GGA-PBEsol gives the Cl2Ga (001) surface (space group Pnna) (d_slab = 4.7 Å) a conduction band minimum below the vacuum level of 2.9 eV.

DFT-LDA gives a nanosheet of MgO2Pb (space group P4mm) (2 ML) (remark: doubtful) a conduction band minimum below the vacuum level of 2.6 eV.

DFT-LDA gives a nanosheet of alpha-OSn (space group P4/nmm) (1L) a conduction band minimum below the vacuum level of 2.8 eV. In the lab, OSn (P4/nmm) shows an electron affinity of 3.8 eV (printed film about 4 nm thick, UPS).

BLYP predicts that the Ge5Si (11-20) surface (space group P3m1) (8.1 Å film with H-terminated surfaces) has a conduction band minimum below the vacuum level of 3.3 eV.

HSE06@PBE gives a nanosheet of 3R-MoS2 (4 ML) (remark: doubtful) a conduction band minimum below the vacuum level of 3.8 eV. In the lab, MoS2 (P63/mmc) shows an electron affinity of 4 eV.

r²SCAN predicts that the Ge2HfPt (100) surface (space group Pmn21) (d_slab = 3.8 Å) has a conduction band minimum below the vacuum level of 4.1 eV.

GGA-PBEsol predicts that the ordered In0.6Ga0.4P0.6As0.4 (11-20) surface (space group R3m) (d_slab = 6.1 Å) has a conduction band minimum below the vacuum level of 4.7 eV.

HSE gives a nanosheet of β-ClNZr (1L) a conduction band minimum below the vacuum level of 4.5 eV.

r2SCAN+rVV10 predicts that a nanosheet of ordered Sn0.5Ge0.5SSe (space group Pm) (4 ML) (remark: doubtful) has a conduction band minimum below the vacuum level of 5.5 eV.

HSE06@PBE gives the HgSe3Zn2 (100) surface (space group Imm2) (d_slab = 8.2 Å) a conduction band minimum below the vacuum level of 4.0 eV.

GGA-PBE predicts that a nanosheet of Bi2Sb4Se2Te7 (remark: doubtful) has a conduction band minimum below the vacuum level of 4.6 eV.

revPBE+D3(BJ) gives the β-Ga2O3 (100) surface (space group C2/m) (d_slab = 18.2 Å) a conduction band minimum below the vacuum level of 5.0 eV. When it is measured, the electron affinity is 4 eV (single crystal, (100) face, photoemission spectroscopy).